Calculated properties

| crystal | space group | case | method | remark | result | expt. |
|---|---|---|---|---|---|---|
| HfAg₃C | #221 | - | r2SCAN meta-GGA | - | bulk modulus K 136 GPa | - |
| GaAl₂N₂P | #4 | - | vdW-DF-cx | doubtful: it includes the strain energy of another functional's geometry | E_form -0.88 eV atom⁻¹ | - |
| BaAl₂SnO₆ | #155 | - | rigid-ion Morse (force field) | - | mean atomic volume 11.1 Å³ per atom | - |
| In8P7As | Cm | -3% biaxial strain in the (010) plane | r2SCAN meta-GGA | - | lattice constant a 14.09 Å; lattice parameter b 8.579 Å; length of lattice vector c 7.044 Å; crystallographic density D_x 5.008 g/cm³; mean nearest-neighbour distance 2.518 Å; minimum distance from P to its nearest neighbors 2.510 Å | - |
| SnS2 | - | sheet | HSE06@PBE | - | electron affinity χ 4.88 eV | - |
| BaSrZr₂O₆ | #225 | +1.6% isotropic strain within the (111) plane | rigid-ion Morse (force field) | - | mean atomic volume 14.8 Å³ per atom | - |
| CsSbP₂ | #227 | - | DFT (PBEsol) | - | E_form 0.52 eV atom⁻¹ | - |
| GdGaO₃ | #161 | - | DFT (PBEsol) | - | directionally averaged hole effective mass (harmonic mean) 1.998 m₀; largest local spin magnetic moment μ_spin 6.787 μ_B | - |
| Pb₃STe₂ | #139 | +1.6% isotropic strain within the (001) plane | HSE03 | - | calculated band gap 0.74 eV | - |
| V₄Zn₅ | #139 | -0.8% isotropic strain within the (001) plane | WC | - | average DOS within approximately ±0.2 eV of the Fermi level 0.708 states/eV per atom | - |
| GaB5N4P2 | Amm2 | - | r2SCAN+D3(BJ) | doubtful | directionally averaged hole effective mass (harmonic mean) 0.491 m₀ | - |
| rutile VO2 | P42/mnm | at 3 GPa | PBE+U | - | magnetic moment per atom 0.33 μB/atom | - |
| CaMgAsBr | #25 | at a pressure of 3 GPa | DFT (PBE) | - | crystallographic density D_x 3.796 g/cm³; mean nearest-neighbour distance 2.732 Å; minimum distance from Ca to its nearest neighbors 2.732 Å; maximum distance from Ca to its first-shell neighbors 2.963 Å; volume strain ε_V -28.47 % | - |
| BeSiCSe | - | two-dimensional structure | RPBE+D3+SOC | - | E_form 0.34 eV atom⁻¹ | - |
| Ce₂CdHgO₆ | #155 | under biaxial strain of +3.6% in the (112̄0) plane, other dimensions fixed | DFT (PBEsol) | - | mean nearest-neighbour distance 2.215 Å; minimum distance from O to its nearest neighbors 2.180 Å; maximum distance from O to its first-shell neighbors 2.321 Å | - |
| Fe2Co7Mn | P3m1 | - | r2SCAN meta-GGA | - | magnetic moment per atom 2.10 μB/atom | - |
| NiTi₂P₂O₁₀ | #14 | - | r2SCAN meta-GGA | - | largest local spin magnetic moment μ_spin 1.700 μ_B | - |
| S | #51 | - | DFT (PBE) | - | mean atomic volume 20.9 Å³ per atom | S (Fddd): volume 26.15 Å³/atom (293 K, diffraction) |
| ordered In₀.₅Sc₀.₅N | #156 | with the lattice vectors of YScN₂ | vdW-DF2 | - | calculated band gap 1.13 eV | - |
| Ag2MgGeS4 | I-4 | - | PET-MAD-S 1.6 (machine-learned potential) | - | G_Hill 14.93 GPa; E_Hill 41.06 GPa; elastic stiffness constant C11 67.84 GPa; elastic stiffness constant C12 49.26 GPa; elastic stiffness constant C13 48.19 GPa; elastic stiffness constant C33 64.17 GPa | - |
| RuNi2Ge6 | P-3m1 | - | DFT-LDA | doubtful | average DOS within approximately ±0.2 eV of the Fermi level 0.420 states/eV per atom | - |
| ordered Hf₀.₅Ti₀.₅N | #123 | - | r2SCAN meta-GGA | - | frequency of the lowest Γ-point optical mode (negative values denote imaginary frequencies) 206.7 1/cm | - |
| stannite-type Cu₂ZnGeTe₄ | - | -0.5% isotropic strain within the (001) plane | r2SCAN meta-GGA | - | strain energy E_s 0.329 meV atom⁻¹; average in-plane stress (σ_xx + σ_yy)/2 (tensile > 0) -0.378 GPa | - |
| Hf₂TiSe₆ | - | two-dimensional structure, uniaxial Δa/a_0 = +1%, with a the shortest lattice vector | r2SCAN meta-GGA | - | strain energy E_s 0.797 meV atom⁻¹; uniaxial stress (tension positive) 0.712 N/m | - |
| ordered In₀.₅Ga₀.₅S | - | two-dimensional structure | MS2 | doubtful | electron affinity χ 4.31 eV | - |
| CaCdCl4 | - | sheet, -1.5% uniaxial strain in its plane, at right angles to a shortest lattice vector | RPBE | - | ionisation energy 8.01 eV | - |
| WVS₂Se₂ | #156 | under biaxial strain of +2% in the (0001) plane, other dimensions fixed | PBE+D3(BJ) | - | average DOS within approximately ±0.2 eV of the Fermi level 0.250 states/eV per atom; DOS spin polarization near E_F -55.99 %; largest local spin magnetic moment μ_spin 0.766 μ_B; strain energy E_s 10.31 meV atom⁻¹; average in-plane stress (σ_xx + σ_yy)/2 (tensile > 0) 4.481 GPa | - |
| Sn₂GeTe₃ | #164 | uniaxially strained by +1.2% along [11̄00] | DFT-LDA | - | calculated band gap 0.00 eV | - |
| LuOs₃B₂ | #191 | +0.8% isotropic strain within the (101̄0) plane | DFT (PBEsol) | - | mean atomic volume 13.1 Å³ per atom | unstrained LuOs3B2 (P6/mmm): volume 13.16 Å³/atom (diffraction) |
| BiSb₃S₆ | #160 | - | revPBE+D3 | - | mean atomic volume 25.0 Å³ per atom | - |
| ScTiInC | P-6m2 | - | DFT (PBEsol) | - | E_form -0.66 eV atom⁻¹ | - |
| YInN2 | P4/mmm | - | DFT (PBEsol) | - | crystallographic density D_x 7.107 g/cm³; mean nearest-neighbour distance 2.383 Å; lattice constant a 3.370 Å; length of lattice vector c 4.768 Å; ⟨d_NN⟩ (In site, 6-fold coordination) 2.383 Å | - |